Crystal; Symmetry; Method; Volume [Å3/atom]; lab value
F5 Se2 V1; P-1, no. 2; r²SCAN+U+rVV10; 15.8; -
pyrite-type NiSe2; Pa-3; r2SCAN; 18.3; volume = 17.65 Å³/atom (diffraction)